When the (100) surface of Pd3In2As (Cmc21) (5.8 Å film) is calculated with HSE06, the calculated VBM–CBM gap is 0.0 eV.
We ran GGA-PBEsol on a neutral interstitial nitrogen atom (Nᵢ) in calcite-type TiBO₃ (R-3c, no. 167) (40-atom supercell, elemental reference states) and found that its defect formation enthalpy ΔHf is 0.9 eV.
We ran GGA-PBEsol on a neutral antimony vacancy (VSb) (8-fold site) in SrZnSb₂ (P4/nmm, no. 129) (32-atom supercell, elemental reference states) (remark: doubtful) and found that its defect formation enthalpy ΔHf is 1.4 eV.
When a (10-10) thin film of Pd₆Sn₂Si (slab thickness of about 12 Å, surface indexed in the ordered cell) is calculated with HSE06, the E_vac − EF is 4.6 eV.
We ran r²SCAN on Ca₂Zn₄AlGe₃ (P-4m2, no. 115) and found that its a is 4.176 angstrom and its c-axis length is 10.83 angstrom.
When HfSiO₄ (I4₁md, no. 109) is calculated with r2SCAN+rVV10 (remark: doubtful: it includes the strain energy of another functional's geometry), the enthalpy of formation is -3.3 eV per atom. In experiments on HfSiO4 (I41/amd), the formation enthalpy is -2050 kJ/mol, or -3.542 eV/atom (powder, 298 K, drop solution calorimetry).
We ran r²SCAN on As substituting for Se in Zn3S2Se (P3m1) (1 in 4) (remark: doubtful: the moment doesn't fit the electron count, so bands are partly filled on this k-mesh) and found that its calculated largest energy gap near the Fermi level is 1.540 eV and its calculated energy gap between occupied and unoccupied states is 0.000 eV.
We ran GGA-PBEsol on MoMnGaN (P-3m1, no. 164) and found that its a is 2.835 angstrom and its c-axis length is 13.20 angstrom.